DFT results

formula & symmetry & case & method & remark & result & experiment \\
\hline
rhombohedral ordered Sn0.1875Ge0.75Si0.0625 & R3m, no. 160 & biaxially strained by +0.8% in the (0001) plane & SevenNet-l3i5 (machine-learned potential) & - & V/N 25.7 Å³ per atom & - \\
monoclinic HfS8Ta2V & P2/m, no. 10 & - & rVV10 & - & V/N 20.3 Å³ per atom & - \\
hexagonal Mg3N3P & P63/mmc, no. 194 & at the lattice parameters of Mg3BN3 & PET-OMat-S (machine-learned potential) & - & bulk modulus K 114 GPa & - \\
tetragonal MgOSc2Ti & P4/mmm, no. 123 & - & MACE-MPA-0 (machine-learned potential) & - & elastic stiffness constant C44 65.95 GPa; VRH Poisson's ratio 0.294; polycrystalline longitudinal sound velocity 6.899 km s⁻¹; aggregate shear-wave velocity VS 3.725 km s⁻¹; ΘD (elastic) 476.9 K & - \\
orthorhombic Ga3InP2Sb2 & Cmm2, no. 35 & P1-ordered & PET-OMat-S (machine-learned potential) & - & V/N 26.7 Å³ per atom & - \\
tetragonal GaTi2Zn & P4/mmm, no. 123 & - & PET-OMat-S (machine-learned potential) & - & elastic stiffness constant C44 98.43 GPa; VRH Poisson's ratio 0.335; polycrystalline longitudinal sound velocity 5.224 km s⁻¹; aggregate shear-wave velocity VS 2.602 km s⁻¹; ΘD (elastic) 347.7 K & - \\
triclinic C6H12Se2 & P-1, no. 2 & - & GW (G0W0@r²SCAN) & - & theoretical energy band gap 4.10 eV & - \\
WTiMo2Se8 & Imm2 & - & r²SCAN+rVV10 & - & V/N 21.0 Å³ per atom & - \\
ClNa & - & biaxially strained by +2.25% in the (110) plane & DFT (LDA) & without LO-TO splitting & top zone-centre optical mode 193 cm^-1 & ClNa (Fm-3m): highest zone-centre phonon 164 cm⁻¹ (film, far-infrared transmission) \\
tetragonal BaIrRhSn2 & P4/nmm, no. 129 & - & HISS & doubtful: the k-mesh, or the interpolation on it, may be too coarse & mean density of states in a window of roughly ±0.2 eV centred on EF 0.429 states/eV per atom & - \\
orthorhombic KLi2Na2Rb3Te4 & Fmm2, no. 42 & - & DFT-PBEsol & doubtful & harmonic mean of the directional hole effective masses 0.890 m_0 & - \\
monoclinic GdRbSSe & P2/m, no. 10 & - & DFT-r2SCAN & - & harmonic mean of the directional hole effective masses 0.491 m_0; shear modulus (VRH average) 25.52 GPa; Young's modulus (Voigt–Reuss–Hill average) 63.38 GPa; maximum local spin moment 7.010 μB; VRH Poisson's ratio 0.242; polycrystalline longitudinal sound velocity 3.898 km s⁻¹ & - \\
ScGa3Al2N6 & C222 & - & DFT-r2SCAN & - & V/N 11.6 Å³ per atom & - \\
hexagonal FeGaSnZr6 & P-6, no. 174 & biaxially strained by -2% in the (0001) plane & PET-OMAD-S (machine-learned potential) & - & V/N 19.7 Å³ per atom & - \\
UMo6S8 & R-3 & +2% biaxial strain in the (10-10) plane & PBEsol+D3(BJ)-ATM & - & theoretical energy band gap 0.00 eV & - \\
hexagonal BaHIO & P63mc, no. 186 & - & PBEsol+D3(BJ) & - & theoretical minimum direct band gap 3.746 eV & - \\
tetragonal Ni3Pt2 & I4/mmm, no. 139 & - & SevenNet-0 (machine-learned potential) & - & shear modulus (VRH average) 63.69 GPa; Young's modulus (Voigt–Reuss–Hill average) 175.2 GPa; elastic stiffness constant C11 349.5 GPa; elastic stiffness constant C12 132.3 GPa; elastic stiffness constant C13 222.8 GPa; elastic stiffness constant C33 253.7 GPa & - \\
triclinic C7H8O2Te & P-1, no. 2 & under uniaxial strain of -1.5% in the [010] direction & rVV10 & - & energy relative to the unstrained structure 0.254 meV atom⁻¹; uniaxial stress (tension positive) -0.434 GPa & - \\
hexagonal AsC2GaMn4 & P-6m2, no. 187 & - & MACE-MPA-0 (machine-learned potential) & - & V/N 11.0 Å³ per atom & - \\
tetragonal PbSe3SnZn & I4mm, no. 107 & - & DFT-r2SCAN & - & mean density of states in a window of roughly ±0.2 eV centred on EF 0.078 states/eV per atom & - \\
CBr4N2S3 & Pna21 & at 2 GPa & DFT (LDA) & - & average electron effective mass 3.59 m_0 & - \\
rhombohedral B2InO6Sc & R-3, no. 148 & - & DFT-PBEsol & - & average electron effective mass 0.68 m_0 & - \\
orthorhombic Ge2PtTi & Pmc21, no. 26 & - & DFT-PBEsol & - & unit-cell edge length a 3.351 Å; b lattice parameter 6.433 Å; c lattice constant 6.054 Å; crystal density 9.879 g/cc; average nearest-neighbor distance ⟨dNN⟩ 2.548 Å; minimum distance from Ge to its nearest neighbors 2.508 Å & - \\
Ta3CrW2C3 & P3m1 & - & DFT (LDA) & - & mean density of states in a window of roughly ±0.2 eV centred on EF 0.408 states/eV per atom & - \\
NiSbO2 & C2221 & spins alternating (001) planes & DFT (LDA) & - & magnetic moment 0.00 Bohr magnetons per atom & - \\
rhombohedral As2AuNa5 & R-3m, no. 166 & - & DFT-PBEsol & without LO-TO splitting & top zone-centre optical mode 209 cm^-1 & - \\
SrP & C2/m & - & PET-OMAD-S (machine-learned potential) & - & V/N 29.7 Å³ per atom & SrP (P-62m): volume 28.14 Å³/atom (diffraction) \\
monoclinic PtS2Se2V & Pm, no. 6 & at the lattice parameters of TaPtS2Se2 & r²SCAN+D3(BJ) & - & magnetic moment 0.17 Bohr magnetons per atom & - \\
tetragonal MnTe & I-4m2, no. 119 & - & DFT-r2SCAN & - & V/N 31.4 Å³ per atom & MnTe (P63/mmc): volume 24.89 Å³/atom (diffraction) \\
tetragonal AlF6Rb3 & I4/m, no. 87 & - & DFT-HSE06 & - & theoretical minimum direct band gap 8.452 eV & - \\
tetragonal O6RuSr2Zn & I4/m, no. 87 & - & SevenNet-0 (machine-learned potential) & without LO-TO splitting & top zone-centre optical mode 684 cm^-1 & - \\
tetragonal NNbO2Sr & P4/mmm, no. 123 & - & DFT-PBEsol & - & shear modulus (VRH average) 118.4 GPa; Young's modulus (Voigt–Reuss–Hill average) 295.5 GPa; structural energy difference relative to the Ima2 form 73.85 meV atom⁻¹; VRH Poisson's ratio 0.248; polycrystalline longitudinal sound velocity 7.827 km s⁻¹; aggregate shear-wave velocity VS 4.529 km s⁻¹ & - \\